As measured, C4H2N4S4 (C2/c) at ambient pressure has a volume of 15.05 Å³/atom (291 K, diffraction).
Q: What does PET-OMat-S+D3(BJ) (machine-learned potential) give for C$_{4}$H$_{2}$N$_{4}$S$_{4}$ [C2/c] (at 6 GPa)?
A: The volume per atom is 11.4 Å³/atom.

Q: What does PET-MAD-S 1.6 (machine-learned potential) give for TaVCo$_{2}$ [P2$_{1}$/m] (at 12 GPa)?
A: The volume per atom is 12.1 Å³/atom.

Q: What does DFT-PBEsol give for Fe8Ag [I4/mmm] (no spin)?
A: The volume per atom is 10.6 Å³/atom.

Task: estimate the SevenNet-l3i5 (machine-learned potential) result for Hf$_{4}$Fe$_{3}$Zn [P4/mmm].
Answer: volume per atom 16.2 Å³/atom